Computed values

When La₂NiCuSi₄ [Amm2, orthorhombic] is calculated with r2SCAN, the D(E) averaged from about 0.4 eV below to about 0.4 eV above EF is 0.299 states/eV per atom.
When Pb_Sr in BaSrAg₂Te₂F₂ [P4mm, tetragonal] (1 in 4) is calculated with HSE06 (remark: doubtful: it includes the strain energy of another functional's geometry), the substitution energy E_sub is 3.97 eV.
We ran r2SCAN on Fe₂CoNi₄ [I4/mmm, tetragonal] and found that its formation energy from the elements is -0.02 eV/atom.
We ran HSE06 on Al_Ge (site 3 of 3) in Ge₃Si [Pmma, orthorhombic] (1 in 24) and found that its substitution energy E_sub is 0.72 eV.
We ran r2SCAN on AgCrTiS4 [P2/m] and found that its cell length a is 5.982 Å, its length of lattice vector b is 3.485 Å and its lattice constant c is 12.71 Å.
When neutral Te_Ni in NiTeO₂ [R-3m, rhombohedral] (32-atom cell) is calculated with r2SCAN, the mean radial displacement of the defect's first coordination shell (positive outward) is -0.011 Å and the maximum host-atom displacement is 0.154 Å.
When Li substituting for Ni in Ni2SiO4 [Fd-3m] (1 in 8) is calculated with HSE06 (remark: doubtful: it includes the strain energy of another functional's geometry), the substitution energy E_sub is 0.86 eV.
We ran LDA on K substituting for Rb in RbH2SeI [Pmma] (1 in 8) (remark: doubtful: it includes the strain energy of another functional's geometry) and found that its substitution energy E_sub is 0.10 eV.
We ran PBEsol on HfTaB₄ [P6/mmm, hexagonal] and found that its D(E) averaged from about 0.4 eV below to about 0.4 eV above EF is 0.223 states/eV per atom.
When Mn₄Cr₃Ru [Pmmm, orthorhombic] is calculated with PBEsol (remark: doubtful), the crystal density is 8.763 g/cc, the average nearest-neighbor distance is 2.385 Å, the cell length a is 2.825 Å, the length of lattice vector b is 4.019 Å, the lattice constant c is 7.958 Å and the mean bond length at the Mn site for 8-fold coordination is 2.451 Å.
When NbAl₂ [P2/m, monoclinic] is calculated with PBEsol, the atomic volume is 15.9 Å3/atom.
When As_N (next to 1 Ta and 5 Zr) in Zr₅TaN₆ [Pm, monoclinic] (1 in 12) is calculated with LDA, the D(E) averaged from about 0.4 eV below to about 0.4 eV above EF is 0.343 states/eV per atom.
When a neutral B interstitial in Sb2Se [P-3m1] (36-atom cell, Sb-rich) is calculated with LDA (remark: doubtful: it includes the strain energy of another functional's geometry), the defect formation enthalpy ΔHf is 2.35 eV.
We ran PET-MAD-S 1.6 (machine-learned potential) on rock-salt gallium telluride and found that its atomic volume is 25.2 Å3/atom. Experimentally, GaTe (C2/m) has a volume of 29.94 Å³/atom (diffraction).
We ran rVV10 on AlAsSiS [P3m1, trigonal] (remark: without LO-TO splitting) and found that its ω_max(Γ) is 485 cm-1.
We ran PBEsol on Gd2CuS2Te2O14 [P-1] and found that its cell length a is 5.168 Å, its length of lattice vector b is 7.876 Å and its lattice constant c is 8.150 Å. When Gd2CuS2Te2O14 (P-1) is measured, a = 5.189, b = 7.878, c = 8.152 Å (100 K, X-ray diffraction, on the paper's own axes).